First-principles data

PET-OMAD-S+D3(BJ) (machine-learned potential) predicts that a two-dimensional (2D) nanosheet of W<sub>4</sub>TeSe<sub>7</sub> has a heat of formation of -0.33 eV per atom.
HSE06@PBE gives the (11-20) surface plane of Ca<sub>3</sub>SSe<sub>2</sub> in P-6m2 (6.1 Å film) a VBM depth below vacuum of 5.12 eV.
PET-MAD-S 1.6 (machine-learned potential) gives Y4P2S3 in P-43m a Poisson's ratio (Hill) of 0.394, a longitudinal wave speed c<sub>L</sub> in a polycrystal of 4.707 km/s, a transverse sound velocity v<sub>t</sub> of the polycrystalline aggregate of 1.972 km/s and a θ<sub>D</sub>^el of 214.7 K.
DFT-PBEsol predicts that a neutral selenium-site vacancy (V<sub>Se</sub>) in NaCl-type tin(II) selenide (32-atom cell, Sn-rich) (remark: doubtful: it includes the strain energy of another functional's geometry) has a formation enthalpy of 1.51 eV.
EAM (force field) predicts that FePtNi in P3m1 has a lowest zone-centre optic mode frequency (negative when imaginary) of 74.34 cm⁻¹.
DFT-PBEsol gives a neutral aluminum-site vacancy (V<sub>Al</sub>) (11-fold site) in Pt<sub>2</sub>Al<sub>3</sub> in P-3m1 (under -0.8% of biaxial strain in the (0001) plane, 30-atom cell) a mean radial displacement of the defect's first coordination shell (positive outward) of -0.044 Å and a maximum host-atom displacement of 0.171 Å.
r2SCAN+D3(BJ) gives a neutral O vacancy (site 2 of 5) in H5As3O10 in P-1 (36-atom cell) a theoretical maximum bandgap in the neighbourhood of the Fermi energy of 4.319 eV and a theoretical energy separation between the highest filled and lowest empty states of 4.319 eV.
DFT (r2SCAN) predicts that a neutral titanium-site vacancy (V<sub>Ti</sub>) (site 1 of 2) in Ti<sub>4</sub>NbN<sub>5</sub> in C2/m (30-atom cell) has a DOS within ~0.4 eV of E<sub>F</sub> of 0.362 states/eV per atom.
PBE0@PBE gives the (100) surface plane of silver orthothiophosphate in Pmn2<sub>1</sub> (3.8 Å film) an E<sub>vac</sub> − E<sub>CBM</sub> of 2.93 eV.
DFT (r2SCAN) gives a neutral platinum self-interstitial (Pt<sub>i</sub>) in PtCo<sub>2</sub>Si<sub>6</sub> in Immm (36-atom cell, from the pure elements) (remark: doubtful: it includes the strain energy of another functional's geometry) a formation enthalpy of 0.28 eV.
DFT-PBEsol gives the (11-20) surface plane of Pb<sub>3</sub>CdS<sub>4</sub> in R-3m (8.2 Å film) an average nearest-neighbor distance of 2.647 Å, a film thickness t from the outermost nuclear positions of 6.457 Å and a min. internuclear distance of 2.510 Å.
HSE06@PBE predicts that the (110) surface plane of CsCl-type caesium auride in Pm-3m (6.2 Å film) has a theoretical energy band gap of 2.07 eV. As measured, bulk CsAu (Pm-3m) has a band gap of 2.5 eV.